{"compound": "ordered Mg₀.₂Hg₀.₈S", "space_group": "I4̄m2, #119", "method": "PBE0", "theoretical smallest direct gap [eV]": 1.578}
{"compound": "wurtzite CdTe", "space_group": "P63mc", "method": "Stillinger-Weber (force field)", "shear modulus (Hill average) [GPa]": 19.94, "Young's modulus (Hill average) [GPa]": 51.76, "elastic constant C11 [GPa]": 70.58, "elastic constant C12 [GPa]": 30.34, "elastic constant C13 [GPa]": 26.96, "elastic constant C33 [GPa]": 73.96, "measured": "CdTe (F-43m): shear modulus 13.9 GPa (polycrystal); CdTe (zincblende, F-43m): Young's modulus 37 GPa"}
{"compound": "MoSe₂ (molybdenum diselenide)", "system": "free-standing 2D crystal, on the lattice of MoS2", "method": "PET-MAD-S 1.6+D3(BJ) (machine-learned potential)", "lowest optical phonon at the zone centre (negative if imaginary) [cm⁻¹]": 162.9}
{"compound": "NaCsSe", "space_group": "P4/nmm, #129", "method": "GGA-PBEsol", "density [g/cm³]": 3.531, "mean distance to the nearest neighbour [Å]": 2.982, "lattice constant a [Å]": 5.093, "lattice constant c [Å]": 8.515, "mean distance from the Cs site to its 12 nearest neighbours [Å]": 3.776, "measured": "a = 4.99, c = 8.087 Å (diffraction)"}
{"compound": "SiGeN₂O", "space_group": "Cc, #9", "method": "PET-MAD-S 1.6+D3(BJ) (machine-learned potential)", "volume [Å³ per atom]": 12.6}
{"compound": "TaHfSi₂", "space_group": "P2₁/m, #11", "method": "r²SCAN", "density of states within about 0.2 eV of the Fermi level [states/eV per atom]": 0.383}
{"compound": "HgGaSSe", "system": "free-standing 2D crystal", "method": "DFT-LDA", "density of states within about 0.2 eV of the Fermi level [states/eV per atom]": 0.335}
{"compound": "ZrTiInC", "space_group": "P-6m2", "method": "PET-OMat-S (machine-learned potential)", "remark": "without LO-TO splitting", "highest zone-center phonon [cm⁻¹]": 578}
{"compound": "Ni₃Fe", "space_group": "I4/mmm, #139", "system": "-2.4% biaxial strain in the (001) plane", "method": "EAM (force field)", "energy relative to the unstrained cell [meV/atom]": 18.98, "mean in-plane stress, positive in tension [GPa]": -13.04}
{"compound": "SrPbPBr", "space_group": "Pmm2, #25", "method": "r²SCAN", "remark": "doubtful", "electron effective mass [electron masses]": 0.67}
{"compound": "ReMnAl2Sn2", "space_group": "P-4m2", "method": "GGA-PBE", "remark": "doubtful: it includes the strain energy of another functional's geometry", "formation energy [eV per atom]": 0.00}
{"compound": "Te8O", "space_group": "C2", "method": "GGA-PBEsol", "lowest optical phonon at the zone centre (negative if imaginary) [cm⁻¹]": 27.85}
{"compound": "Ni2PBr", "space_group": "P3m1", "system": "on the lattice of Ni2PCl", "method": "GGA-PBE", "density of states within about 0.2 eV of the Fermi level [states/eV per atom]": 0.884, "mean Fermi velocity [10⁵ m/s]": 1.920, "spin polarisation near the Fermi level [%]": -50.33, "largest spin moment on one atom [μB]": 0.635}
{"compound": "Mo4Se7S", "system": "sheet, -1% biaxial strain in its plane", "method": "GGA-PBE", "remark": "doubtful", "ionization energy [eV]": 5.17}
{"compound": "FeSbO₄ (iron antimonate)", "space_group": "Cmmm, #65", "method": "rSCAN", "largest spin moment on one atom [μB]": 4.136}
{"compound": "ordered Si₀.₅Ge₀.₅", "space_group": "Imm2, #44", "system": "on the lattice of SiSn", "method": "GGA-PBE", "remark": "doubtful", "Poisson's ratio (Hill average)": -0.083}
{"compound": "TiReS₄", "space_group": "P6̄m2, #187", "system": "at 6 GPa", "method": "rev-vdW-DF2", "change in volume [%]": -9.021}
{"compound": "Hg₂Mg₄Se₃Te₃", "space_group": "P3m1, #156", "method": "r²SCAN+D3(BJ)", "bulk modulus [GPa]": 45}
{"compound": "BaPbOS", "space_group": "R3m, #160", "method": "revTPSS", "remark": "doubtful: it includes the strain energy of another functional's geometry", "formation energy [eV per atom]": -1.50}
{"compound": "wurtzite indium arsenide", "space_group": "P6₃mc, #186", "method": "PET-OMat-S+D3(BJ) (machine-learned potential)", "bulk modulus [GPa]": 53, "measured": "InAs (F-43m): bulk modulus 58 GPa"}
{"compound": "CdC₁₂", "system": "free-standing 2D crystal", "method": "GGA-PBEsol", "work function [eV]": 4.32}
{"compound": "W2MoVS8", "space_group": "Pmm2", "system": "-1% uniaxial strain along [001]", "method": "GFN1-xTB (tight binding)", "density of states within about 0.4 eV of the Fermi level [states/eV per atom]": 0.428, "energy relative to the unstrained cell [meV/atom]": 0.778, "uniaxial stress, positive in tension [GPa]": -1.571}
{"compound": "YNbO4", "space_group": "Cmmm", "system": "at 7.5 GPa", "method": "r²SCAN", "theoretical band gap [eV]": 2.77, "measured": "YNbO4 (monoclinic fergusonite, C2/c) at ambient pressure: band gap 4.55 eV (powder, UV-vis diffuse reflectance)"}
{"compound": "InAsSTe₂", "system": "free-standing 2D crystal", "method": "GGA-PBE", "remark": "doubtful", "work function [eV]": 5.67}